PBEsol run on MnP-type platinum monosilicide, (010) slab, 7.2 Å film finished: electronic density of states near the Fermi level (within about 0.2 eV) = 0.366 states/eV per atom
HSE06@PBE run on orthorhombic tin(II) selenide (Pnma), ultrathin sheet, 1 layer (remark: doubtful: differences from other cells or methods may come from unequal k-meshes, smearings or other settings) finished: calculated smallest direct gap = 1.318 eV; vs measured: bulk SnSe (orthorhombic layered Pmcn, Pnma): smallest direct gap = 1.05 eV (300 K, polarised white-light reflection/transmission)
HSE06@PBE run on orthorhombic lead tin oxide (PbSn2O3) (Pmmn) finished: calculated band gap E_g = 1.1 eV
MACE-MPA-0 (machine-learned potential) run on W3Mo2Si10 (Fmmm), (010) surface, 7.9 Å film finished: surface formation energy = 2.3 J/m2
MS2 run on tetragonal Hf2Si2PI (P4mm) finished: electronic density of states near the Fermi level (within about 0.4 eV) = 0.272 states/eV per atom
PBEsol run on cubic niobium(IV) carbide, N-on-C substitution (NC), 12.5% N finished: a = 4.444 Å, average bond length at the dopant site (6 nearest neighbors) = 2.270 Å, ΔV/V (per-atom volumes) = -0.421 %
LAK run on triclinic Nb3Ta3P2N4 (P1) (remark: doubtful: it includes the strain energy of another functional's geometry) finished: mixing energy relative to TaNbP2 and TaNbN2 in the C2 structure = 289.4 meV atom⁻¹
MACE-MPA-0 (machine-learned potential) run on monoclinic Zr6CN5 (C2/m) finished: compression modulus = 249 GPa
LDA run on HfO2 (P42/nmc), F substituting for O, 1 in 16 (remark: doubtful: it includes the strain energy of another functional's geometry) finished: substitution energy = 2.2 eV
LDA run on orthorhombic barium scandium zirconium oxide (BaSc2ZrO6) (Pmc21) finished: m_e* = 1.39 m_0
PET-OMAD-S (machine-learned potential) run on BaSrAg4As4 (I41/amd) finished: volume per atom = 22 A^3/atom
LDA run on orthorhombic indium(II) sulfide (Pnnm), Cd-on-In substitution (CdIn), 1 in 16 (remark: doubtful: it relaxed to a cell whose proportions differ from the given one's by over 8%) finished: substitution energy = 0.9 eV
MACE-MPA-0 (machine-learned potential) run on monoclinic RuCoWZr3Si3 (Pm) finished: volume per atom = 16 A^3/atom
r²SCAN run on tetragonal CSi3 (P-4m2), neutral Si antisite on the C site (SiC), 32-atom cell, C-rich (remark: doubtful: it includes the strain energy of another functional's geometry) finished: energy of formation = -0.6 eV
r²SCAN run on scheelite lutetium vanadate, (001) slab, 5.5 Å film finished: ionization potential = 7.8 eV
PBE run on Sn4SiC4Ge (I-4) finished: harmonic average of the effective mass of holes over crystal directions = 0.184 m_0, mixing energy relative to Si5C4Ge and Sn5C4Ge in the I-4 structure = 22.05 meV atom⁻¹
r²SCAN run on antimony(III) selenide, ultrathin sheet (remark: doubtful: it includes the strain energy of another functional's geometry) finished: enthalpy of formation = -0.2 eV per atom
LDA run on rhombohedral Zr3CN (R3c), neutral C vacancy (VC), 30-atom cell finished: electronic density of states near the Fermi level (within about 0.4 eV) = 0.654 states/eV per atom
PBEsol run on tetragonal PtAu intermetallic (P4/mmm) (remark: doubtful: it includes the strain energy of another functional's geometry) finished: ΔH_mix from the Fm-3m end members Pt and Au = 77.75 meV atom⁻¹
PET-OMAD-S (machine-learned potential) run on monoclinic scandium indium nitride (Sc4InN5) (C2/m) finished: isotropic shear modulus μ (Hill approximation) = 130.3 GPa, Hill-averaged Young's modulus = 319.6 GPa, Poisson's ratio (Voigt–Reuss–Hill average) = 0.227, longitudinal wave speed c_L in a polycrystal = 8.338 km/s, polycrystalline transverse sound velocity = 4.957 km/s, Debye characteristic temperature from elastic data = 725.6 K
r²SCAN run on tetragonal ZrGa3 intermetallic (I4/mmm), (100) slab, 5.9 Å film finished: electron work function = 4.1 eV
HSE06@PBE run on monoclinic BiSbSe3 (Cc) finished: calculated band gap E_g = 0.7 eV
PET-MAD-S 1.6 (machine-learned potential) run on trigonal PbGe2Si9C12 (P3m1) finished: enthalpy of formation = 0.0 eV per atom
PBEsol run on orthorhombic PdSeS (Pca21), (100) slab, 11.4 Å film finished: mean nearest-neighbour (NN) spacing = 2.271 Å, film thickness t from the outermost nuclear positions = 9.667 Å, minimum interatomic distance = 2.212 Å